Relaxed structures from a DFT study of interstitial Si in BeO (P63mc)

They can include metastable forms and reference structures, such as a clean host or a free molecule. Learned potentials proposed many of the starting structures, and made any amorphous part.

A periodic cell (Be52O52Si), relaxed in r2SCAN with forces of up to 0.44 eV/Å left:
105
Lattice="6.7271 6.991 0 -2.6908 9.3213 0 4.0363 2.3303 8.741" pbc="T T T"
Be 2.715 10.866 0.014
Be 1.341 13.193 0.002
Be 4.026 13.237 0.004
Si 0.52 1.664 1.436
O 1.305 8.509 1.645
O 3.786 8.463 1.615
O 0.167 10.836 1.635
O 5.278 11.164 1.606
O 1.238 3.739 1.663
O 4.015 3.877 1.657
O 2.652 6.139 1.653
O 0.02 6.199 1.65
O 5.363 6.287 1.664
O -1.279 8.462 1.666
O 2.729 10.874 1.652
O 3.979 13.305 1.654
O 5.816 9.102 2.009
Be 4.097 10.058 2.141
Be 2.724 3.042 2.213
Be 1.329 5.407 2.188
Be 4.026 5.418 2.181
Be 0.027 7.71 2.192
Be 2.58 7.707 2.185
Be 1.447 10.059 2.175
Be 2.697 12.427 2.174
Be 5.316 12.583 2.182
Be 4.026 14.83 2.196
Be 5.087 7.768 2.306
Be 6.447 10.463 2.41
Be -1.019 9.864 2.483
O 2.698 3.073 3.849
O 1.348 5.407 3.822
O 4.038 5.416 3.832
O 2.675 7.742 3.84
O 1.378 10.067 3.831
O 4.067 10.077 3.823
O 2.702 12.417 3.828
O 5.382 12.445 3.84
O 4.049 14.77 3.845
O 0.016 7.73 3.856
O 5.346 7.721 3.914
O 8.181 7.678 4.038
O 6.723 10.166 3.957
Be 2.719 10.84 4.33
Be 1.364 3.879 4.409
Be 4.047 3.866 4.354
Be 2.682 6.203 4.353
Be 5.391 6.194 4.386
Be 1.35 8.523 4.387
Be 4.026 8.532 4.402
Be 6.751 8.517 4.364
Be 0.064 10.851 4.442
Be 5.35 10.891 4.442
Be 4.047 13.216 4.351
Be 6.738 13.182 4.388
Be 5.406 15.467 4.466
O 4.055 3.874 6.008
O 2.671 6.222 5.976
O 5.406 6.2 6.008
O 1.338 8.541 6.027
O 4.04 8.529 6.032
O 6.739 8.527 6.034
O 2.709 10.821 5.958
O 5.371 10.871 6.048
O 8.087 10.872 6.033
O 4.077 13.204 5.974
O 6.747 13.188 6.029
O 9.449 8.539 6.056
O 5.393 15.495 6.084
Be 2.769 12.365 6.43
Be 2.682 3.092 6.536
Be 4.026 5.487 6.461
Be 2.684 7.772 6.548
Be 5.394 7.752 6.553
Be 8.086 7.751 6.571
Be 1.367 10.092 6.564
Be 4.04 10.075 6.563
Be 6.73 10.078 6.555
Be 5.404 12.42 6.561
Be 8.086 12.419 6.568
Be 4.04 14.732 6.562
Be 6.742 14.738 6.586
O 3.991 5.544 8.042
O 2.848 12.31 7.989
O 6.719 5.408 8.209
O 5.387 7.735 8.213
O 2.673 7.811 8.178
O 8.085 7.759 8.224
O 4.059 10.058 8.199
O 6.721 10.061 8.185
O 9.417 10.103 8.154
O 5.434 12.406 8.196
O 8.086 12.424 8.216
O 6.734 14.754 8.226
O 8.084 17.109 8.212
Be 4.147 3.903 8.265
Be 5.341 6.165 8.686
Be 4.042 8.526 8.728
Be 6.724 8.517 8.733
Be 9.432 8.581 8.739
Be 5.393 10.847 8.728
Be 2.733 10.856 8.715
Be 8.053 10.853 8.739
Be 4.083 13.156 8.694
Be 9.401 13.264 8.714

A periodic cell (Be52O52Si, charge -4), relaxed in r2SCAN with forces of up to 0.56 eV/Å left:
105
Lattice="6.7271 6.991 0 -2.6908 9.3213 0 4.0363 2.3303 8.741" pbc="T T T"
Be -0.033 6.261 0.003
Be 4.11 8.563 0.021
Be 2.678 10.855 0.043
Be 5.408 10.924 0.029
Be 0.023 10.973 0.026
Be 3.953 13.236 0.031
Be 1.426 8.538 0.059
Be 0.071 1.085 0.225
Be -1.052 8.744 0.195
O 4.958 6.37 1.318
Si 4.083 15.586 1.495
O 4.043 3.941 1.626
O 1.38 4.016 1.648
O 0.054 6.199 1.593
O 2.652 6.234 1.643
O 1.712 8.581 1.56
O 6.804 8.89 1.647
O 0.058 11.12 1.63
O 3.917 12.865 1.639
O 4.183 8.63 1.66
O -0.491 8.964 1.653
O 2.65 10.832 1.667
O 5.4 10.946 1.676
Be 4.011 5.468 2.117
Be 1.235 9.973 2.105
Be 2.696 3.227 2.165
Be 1.345 5.532 2.168
Be 2.825 7.795 2.15
Be 5.563 7.873 2.192
Be 4.055 10.148 2.168
Be -1.36 10.186 2.223
Be 6.747 10.29 2.172
Be 2.607 12.334 2.179
Be 5.369 12.576 2.229
Be -0.546 7.558 2.341
Be 4.295 14.13 2.637
O 2.691 3.16 3.834
O 1.345 5.461 3.849
O 4.036 5.456 3.81
O 2.741 7.763 3.826
O 1.313 10.067 3.819
O 0.042 7.719 3.924
O 5.393 7.787 3.862
O 8.076 7.801 3.875
O 4.031 10.094 3.858
O 6.741 10.136 3.865
O 2.651 12.374 3.877
O 5.38 12.343 3.982
O 3.939 14.59 4.178
Be 1.347 8.507 4.317
Be -0.009 10.889 4.33
Be 5.341 15.45 4.268
Be 1.346 3.919 4.369
Be 4.046 3.907 4.366
Be 2.696 6.232 4.358
Be 5.381 6.2 4.372
Be 4.044 8.545 4.369
Be 6.738 8.56 4.355
Be 2.651 10.832 4.364
Be 5.384 10.838 4.418
Be 6.712 13.191 4.419
Be 4.024 13.079 4.535
O 9.377 8.594 5.94
O 4.055 3.92 6.007
O 2.679 6.225 6.009
O 5.356 6.255 6.039
O 1.348 8.497 5.951
O 4.017 8.556 6.021
O 6.703 8.565 5.99
O 2.652 10.857 6.031
O 8.074 10.906 6.006
O 5.383 15.532 6.014
O 5.378 10.843 6.063
O 4.043 13.14 6.12
O 6.723 13.182 6.062
Be 2.708 3.145 6.513
Be 8.036 7.753 6.487
Be 1.258 10.044 6.494
Be 4.026 14.77 6.533
Be 4.032 5.48 6.61
Be 2.664 7.786 6.563
Be 5.362 7.79 6.561
Be 4.008 10.099 6.588
Be 6.745 10.096 6.561
Be 2.678 12.421 6.597
Be 5.389 12.399 6.619
Be 8.078 12.446 6.583
Be 6.714 14.762 6.564
O 7.667 16.873 7.948
O 7.909 7.744 8.089
O 9.429 10.129 8.101
O 6.7 5.491 8.176
O 4.023 5.598 8.167
O 2.647 7.827 8.19
O 5.353 7.832 8.178
O 4.076 10.116 8.189
O 6.794 10.103 8.169
O 5.39 12.425 8.226
O 8.086 12.449 8.218
O 2.793 12.515 8.165
O 6.644 14.679 8.199
Be 9.254 8.527 8.518
Be 5.339 6.263 8.724
Be 6.691 8.568 8.734
Be 5.356 15.55 8.697

A periodic cell (Be52O52Si, charge +1, net moment 1 μB), relaxed in r2SCAN with forces of up to 0.40 eV/Å left:
105
Lattice="6.7271 6.991 0 -2.6908 9.3213 0 4.0363 2.3303 8.741" pbc="T T T"
Be 1.514 3.799 0.01
Be 4.029 8.512 0
Be 1.436 8.621 0.028
Be -1.428 8.66 0.021
Be 5.194 10.81 0.036
Be 0.023 10.854 0.012
Si 0.325 6.599 0.385
O 1.362 3.93 1.635
O 4.047 3.898 1.643
O 5.402 6.242 1.647
O 6.719 8.608 1.634
O 5.357 10.915 1.649
O 4.051 13.226 1.621
O 2.719 6.218 1.677
O -1.351 8.611 1.668
O 1.352 8.607 1.704
O 4.031 8.556 1.656
O 0.003 10.903 1.658
O 2.699 10.902 1.653
O -0.054 6.381 1.995
Be 2.713 3.127 2.193
Be 4.065 5.444 2.169
Be 2.7 7.782 2.205
Be 5.381 7.793 2.178
Be 4.018 10.104 2.207
Be 6.719 10.15 2.175
Be -1.353 10.163 2.189
Be 1.357 10.164 2.208
Be 2.699 12.453 2.176
Be 4.045 14.781 2.178
Be 1.422 5.435 2.277
Be 5.32 12.448 2.256
Be -0.023 7.966 2.374
O 2.69 3.128 3.829
O 4.04 5.435 3.801
O 5.384 7.785 3.83
O 8.074 7.802 3.822
O 1.351 10.142 3.841
O 6.725 10.136 3.809
O 2.698 12.446 3.829
O 4.057 14.764 3.814
O 1.347 5.444 3.861
O -0.013 7.849 3.936
O 2.686 7.785 3.854
O 4.033 10.095 3.856
O 5.361 12.43 3.879
Be 2.699 6.208 4.337
Be 5.389 6.194 4.301
Be 6.746 8.587 4.324
Be 1.346 3.893 4.378
Be 4.039 3.889 4.35
Be 4.037 8.542 4.37
Be 1.339 8.605 4.381
Be -0.001 10.903 4.375
Be 2.694 10.901 4.374
Be 5.377 10.882 4.385
Be 4.031 13.218 4.385
Be 6.717 13.233 4.392
Be 5.353 15.584 4.408
O 2.679 6.175 5.948
O 5.381 6.151 5.909
O 6.773 8.582 5.941
O 4.032 3.885 6.009
O 1.302 8.593 5.99
O 9.424 8.566 6.021
O 2.693 10.888 6.022
O 5.377 10.868 6.029
O 8.071 10.878 6.01
O 4.038 13.201 6.026
O 6.722 13.218 6.031
O 5.351 15.561 6.038
O 4.033 8.501 6.096
Be 4.033 5.425 6.44
Be 2.547 7.726 6.416
Be 5.524 7.702 6.37
Be 2.686 3.118 6.548
Be 4.025 10.117 6.537
Be 6.736 10.103 6.53
Be 2.689 12.448 6.548
Be 8.055 12.414 6.543
Be 8.086 7.791 6.562
Be 1.342 10.126 6.553
Be 5.381 12.432 6.556
Be 4.038 14.747 6.551
Be 6.695 14.777 6.554
O 5.712 7.468 7.9
Be 4.004 7.358 8.009
O 2.395 7.537 7.982
O 6.789 5.349 8.21
O 4.024 5.599 8.169
O 8.127 7.792 8.213
O 6.747 10.096 8.173
O 9.434 10.13 8.204
O 3.986 10.33 8.221
O 5.398 12.438 8.212
O 8.007 12.353 8.208
O 2.655 12.504 8.206
O 6.692 14.769 8.199
O 8.092 17.101 8.206
Be 4.017 3.928 8.739
Be 6.729 8.534 8.709
Be 9.433 8.559 8.74
Be 6.707 13.224 8.735
Be 5.399 15.546 8.732
Be 8.043 15.522 8.693

A periodic cell (Be52O52Si, charge -3, net moment 1 μB), relaxed in r2SCAN with forces of up to 0.36 eV/Å left:
105
Lattice="6.7271 6.991 0 -2.6908 9.3213 0 4.0363 2.3303 8.741" pbc="T T T"
Be 1.321 3.794 0.071
O 1.267 5.322 0.075
Be -0.039 6.183 0.075
O 5.368 6.129 1.484
O 6.781 8.535 1.478
O 3.998 8.589 1.51
O 4.019 3.864 1.612
O -1.377 8.531 1.606
O 1.321 8.536 1.625
O 0.04 10.839 1.59
O 2.686 10.873 1.604
O 5.387 10.867 1.622
O 4.005 13.179 1.621
O 1.373 3.726 1.705
O -0.108 6.251 1.713
Be 1.38 5.422 1.827
O 2.746 6.237 1.761
Be 5.369 7.738 1.846
Be 2.691 7.737 2.137
Be -1.329 10.081 2.109
Be 4.038 10.079 2.135
Be 2.667 12.418 2.15
Be 3.996 14.751 2.128
Be 2.704 3.054 2.191
Be 4.01 5.444 2.153
Be -0.035 7.767 2.181
Be 1.36 10.07 2.155
Be 6.738 10.059 2.171
Be 5.356 12.416 2.195
O 5.583 17.051 3.708
O 2.718 3.059 3.829
O 3.98 5.303 3.827
O 1.333 5.472 3.821
O -0.067 7.762 3.814
O 2.517 7.781 3.78
Si 5.453 7.827 3.821
O 1.401 10.083 3.793
O 4.003 10.134 3.771
O 6.799 10.241 3.766
O 2.686 12.417 3.799
O 5.355 12.411 3.818
O 4.013 14.686 3.795
Be 2.654 6.219 4.29
Be 1.244 8.534 4.347
Be 5.404 10.846 4.341
Be 6.73 13.188 4.314
Be 5.331 15.554 4.316
Be 4.013 3.814 4.37
Be 1.379 3.981 4.367
Be 3.666 8.641 4.403
Be 7.134 8.744 4.356
Be 0.096 10.848 4.373
Be 2.709 10.893 4.385
Be 4.045 13.16 4.351
Be 5.286 5.907 4.463
O 7.523 8.887 5.763
Be 5.094 7.721 5.897
O 3.632 8.598 5.939
O 5.416 10.898 5.949
O 4.05 3.864 6.007
O 2.685 6.246 5.996
O 1.231 8.508 6
O 0.254 10.821 6
O 2.727 10.914 5.972
O 8.189 11.046 5.984
O 4.048 13.204 5.992
O 6.698 13.223 5.991
O 5.331 15.542 5.965
O 5.321 6.083 6.075
Be 2.666 3.082 6.469
Be 8.248 7.784 6.457
Be 6.678 9.939 6.507
Be 1.494 10.075 6.519
Be 2.714 12.384 6.507
Be 5.387 12.394 6.503
Be 8.074 12.474 6.509
Be 6.654 14.755 6.514
Be 3.974 5.399 6.56
Be 2.547 7.742 6.558
Be 4.01 14.76 6.554
Be 4.411 9.775 6.673
O 5.646 8.697 6.886
O 8.026 7.741 8.084
O 9.409 10.07 8.14
O 4 5.411 8.184
O 6.711 5.413 8.189
O 2.655 7.752 8.21
Be 6.49 8.504 8.202
O 6.751 10.178 8.196
O 2.714 12.401 8.15
O 5.38 12.421 8.165
O 8.065 12.475 8.167
O 6.685 14.763 8.177
O 8.101 17.05 8.169
O 4.049 10.07 8.25
Be 4.051 3.855 8.635
Be 9.375 8.495 8.622
Be 8.048 10.897 8.645
Be 2.703 10.847 8.694
Be 5.404 10.866 8.736
Be 4.049 13.182 8.701
Be 6.712 13.207 8.7
Be 9.407 13.198 8.725
Be 8.046 15.523 8.72
Be 5.335 15.553 8.708

A periodic cell (Be52O52Si, charge +1, net moment 1 μB), relaxed in r2SCAN with forces of up to 0.38 eV/Å left:
105
Lattice="6.7271 6.991 0 -2.6908 9.3213 0 4.0363 2.3303 8.741" pbc="T T T"
Be 0.003 1.566 0.023
Be 2.684 6.212 -0.001
Be 0.04 6.189 0.076
Be 5.314 6.233 0.091
Be 1.419 8.553 0.056
Be 4.017 13.186 0.053
O 1.352 3.893 1.646
O 4.025 3.904 1.611
O 2.688 6.213 1.64
O 4.046 8.542 1.606
O -0.025 10.912 1.602
O 2.698 10.888 1.584
O 5.429 10.899 1.595
O 0.014 6.211 1.696
O 5.356 6.236 1.709
O -1.339 8.556 1.659
O 1.379 8.562 1.662
O 6.712 8.56 1.667
O 4.058 13.201 1.661
Be 1.304 10.129 2.026
Be 4.093 10.11 2
Be 2.708 7.758 2.147
Be 2.687 12.466 2.064
Be 2.687 3.123 2.162
Be 1.355 5.438 2.198
Be 4.026 5.441 2.195
Be 0.005 7.786 2.175
Be 5.379 7.785 2.198
Be -1.355 10.107 2.164
Be 6.744 10.109 2.179
Be 5.399 12.435 2.19
Be 4.045 14.775 2.183
O 1.23 10.171 3.627
O 4.174 10.151 3.597
O 2.684 12.463 3.674
O 2.686 3.127 3.828
O 1.354 5.445 3.847
O 4.037 5.428 3.845
O 2.702 7.731 3.785
O 0.029 7.805 3.846
O 8.052 7.787 3.837
O 6.745 10.118 3.839
O 5.401 12.452 3.845
O 4.041 14.768 3.845
O 5.356 7.798 3.854
Be 1.393 8.59 4.273
Be 3.997 8.588 4.286
Si 2.718 10.788 4.303
Be -0.059 10.914 4.348
Be 1.353 3.899 4.366
Be 4.025 3.889 4.362
Be 2.699 6.202 4.358
Be 5.379 6.228 4.363
Be 6.712 8.559 4.365
Be 5.442 10.916 4.353
Be 4.053 13.221 4.364
Be 6.749 13.237 4.364
Be 5.386 15.553 4.362
Be 2.693 9.472 5.782
O 4.058 3.853 6.014
O 2.703 6.193 6.025
O 5.378 6.223 6.015
O 9.412 8.544 6.032
O 6.71 8.551 6.022
O 5.392 10.876 6.035
O 8.084 10.874 6.018
O 4.028 13.191 6.018
O 6.741 13.222 6.021
O 5.391 15.544 6.019
O 1.392 8.579 6.086
O 3.997 8.578 6.09
Be 8.073 12.414 6.549
Be 4.033 14.758 6.544
Be 2.699 3.118 6.563
Be 4.064 5.405 6.555
Be 5.401 7.75 6.576
Be 8.042 7.772 6.56
Be 6.759 10.097 6.559
Be 2.697 12.387 6.607
Be 5.386 12.448 6.55
Be 6.707 14.756 6.564
Be 2.701 7.62 6.675
Be 1.16 10.165 6.843
Be 4.22 10.162 6.836
O 2.686 10.72 6.766
O 4.044 5.439 8.192
O 6.731 5.45 8.18
O 2.699 7.773 8.24
O 5.385 7.753 8.21
O 8.049 7.78 8.202
O 6.758 10.099 8.199
O 9.431 10.093 8.207
O 5.383 12.425 8.196
O 8.087 12.431 8.19
O 6.722 14.755 8.196
O 2.687 12.494 8.266
O 4.174 10.054 8.385
O 7.934 17.053 8.392
Be 5.391 6.206 8.738
Be 2.691 10.876 8.686
Be 8.095 10.867 8.712
Be 4.022 13.234 8.724
Be 6.728 13.206 8.688
Be 9.448 13.199 8.731
Be 5.364 15.551 8.717
